First-principles data

| Compound | Symmetry | Case | measured | Method | Remark | Result |
|---|---|---|---|---|---|---|
| Sb | Pm-3m | - | - | vdW-DF-cx | doubtful | DOS near EF (about ±0.2 eV) 0.495 states/eV per atom |
| sodium zinc sulfide Na2ZnS2 | Ibam, #72 | - | - | LDA | - | formation energy -1.11 eV/atom |
| wurtzite InSb | - | -2% biaxial strain in the (0001) plane | unstrained InSb (sphalerite, F-43m): band gap = 0.18 eV (at Γ) | TPSS | - | computed band gap 0.00 eV |
| cadmium mercury zinc sulfide Cd2HgZn3S6 | P3m1, #156 | - | - | MACE-MPA-0+D3(BJ) (machine-learned potential) | - | B0 65 GPa |
| ZrMoSi | P-62m | - | - | MACE-MPA-0 (machine-learned potential) | - | B0 198 GPa |
| molybdenum rhenium selenide Mo3ReSe8 | Pmm2, #25 | - | - | GFN1-xTB (tight binding) | doubtful: it relaxed to a cell whose proportions differ from the given one's by over 8% | mean atomic volume 19.8 A^3/atom |
| cobalt nickel carbide Co3NiC2 | Pm, #6 | +2.4% biaxial strain in the (001) plane, other dimensions held | - | PBEsol | - | DOS near EF (about ±0.2 eV) 0.667 states/eV per atom; mean biaxial stress (tension positive) 12.81 GPa |
| CoSb6S2 | P-62m | - | - | LDA | without LO-TO splitting | highest Γ-point phonon frequency 192 cm^-1 |
| Mo2SSe3 | Pmn21 | -0.8% biaxial strain in the (001) plane | - | MACE-MPA-0+D3(BJ) (machine-learned potential) | - | strain energy per atom 1.951 meV per atom; mean biaxial stress (tension positive) -1.996 GPa |
| thortveitite (Sc2Si2O7) | C2/m, #12 | -2% biaxial strain in the (001) plane | - | PBE | - | me* 2.07 m_e |
| vanadium nickel silicide VNi3Si8 | Cmmm, #65 | - | - | RPBE | - | mean atomic volume 14.3 A^3/atom |
| CuBiSCl2 | Cmcm, #63 | - | band gap = 1.44 eV (polycrystal, optical transmission) | PBEsol | - | computed direct band gap 0.587 eV |
| TiCrCo4 intermetallic | F-43m, #216 | -2.25% biaxial strain in the (001) plane, other dimensions held | - | PBEsol | - | total magnetic moment per atom 0.99 μB/atom |
| PbSrHf2O6 | Pmm2 | - | - | r2SCAN | doubtful: it includes the strain energy of another functional's geometry | relative energy vs. the P4/mmm polymorph -16.61 meV per atom |
| KAu4In6 intermetallic | P-6m2, #187 | - | - | LAK | - | DOS near EF (about ±0.4 eV) 0.325 states/eV per atom |
| magnesium zinc aluminum telluride MgZnAl4Te8 | F-43m, #216 | - | - | PBE | - | formation energy -0.45 eV/atom |
| NbAg intermetallic | P63/mmc, #194 | - | - | PBEsol | - | DOS near EF (about ±0.2 eV) 1.082 states/eV per atom; average vF 2.464 10⁵ m/s |
| K4ZnAsP | R3m, #160 | +3% uniaxial strain along [11-20] | - | PBE0@PBE | - | computed band gap 2.06 eV |
| tungsten molybdenum sulfide W2MoS6 | P3m1, #156 | +1.5% biaxial strain in the (0001) plane | - | rVV10 | - | mean atomic volume 18.9 A^3/atom |
| CoNiGeSi | P21/m | - | - | MACE-MPA-0 (machine-learned potential) | - | mean atomic volume 12.7 A^3/atom |
| ordered Hf0.5Zr0.5Se2 | P-3m1, #164 | +2.4% shear strain between [1-100] and [11-20] | - | PBE+D3(BJ) | doubtful: the gap is so narrow that the bands may be crossed or inverted | computed band gap 0.06 eV |
| lutetium tantalum niobium oxide Lu2TaNbO8 | P2, #3 | -1.5% uniaxial strain along [100] | - | PBE | - | mean atomic volume 12.2 A^3/atom |
| PtHg2 | P4/mmm | -1.5% uniaxial strain along [110] | - | PET-MAD-S 1.6 (machine-learned potential) | - | strain energy per atom 0.617 meV per atom; uniaxial tensile stress (negative in compression) -0.574 GPa |
| WTiSSe3 | P3m1, #156 | - | - | MS2 | doubtful: it includes the strain energy of another functional's geometry | formation energy -0.82 eV/atom |
| NbO2 | Fm-3m | at 6 GPa | - | optB88-vdW | - | DOS near EF (about ±0.2 eV) 1.171 states/eV per atom; average vF 1.851 10⁵ m/s |
| titanium molybdenum telluride TiMoTe4 | P21/m, #11 | - | - | LDA | - | DOS near EF (about ±0.4 eV) 0.462 states/eV per atom |
| zirconium oxide ZrO2 | P42/nmc, #137 | +3% biaxial strain in the (001) plane, other dimensions held | - | PBE | - | strain energy per atom 32.31 meV per atom; mean biaxial stress (tension positive) 14.50 GPa |
| CaCO3 | Ama2, #40 | - | a = 8.472, b = 7.157, c = 4.127 Å (293 K, diffraction, on the paper's own axes); CaCO3 (phase not stated): density = 2700 kg/m³, or 2.7 g/cm³ (biological mineral) | PBE | - | lattice parameter a 8.527 Å; b 6.547 Å; unit cell dimension c 4.602 Å; ρ 2.587 g/cm3; average nearest-neighbor distance ⟨dNN⟩ 1.512 Å; min. Ca–1NN distance 2.366 Å |
| MgCdSe2 | P3m1 | - | - | LDA | - | computed band gap 1.14 eV |
| titanium chromium oxide TiCr3O6 | R3, #146 | +4.5% shear strain between [1-100] and [0001] | - | PBE | - | DOS near EF (about ±0.2 eV) 0.390 states/eV per atom; spin polarisation in the vicinity of the Fermi level -93.84 %; max. atomic spin moment ms 2.347 μ_B; strain energy per atom 6.293 meV per atom; shear stress σs 4.694 GPa |
| NbWS2Te2 | P3m1 | +0.8% uniaxial strain along [1-100] | - | PBE+D3(BJ) | - | lattice parameter a 3.405 Å; unit cell dimension c 12.85 Å; ρ 7.710 g/cm3; average nearest-neighbor distance ⟨dNN⟩ 2.543 Å; min. W–1NN distance 2.438 Å; maximum distance from W to its first-shell neighbors 2.729 Å |
| CuSn4 intermetallic | Ccce, #68 | -1% uniaxial strain along [010] | - | PBEsol | - | mean atomic volume 23.2 A^3/atom |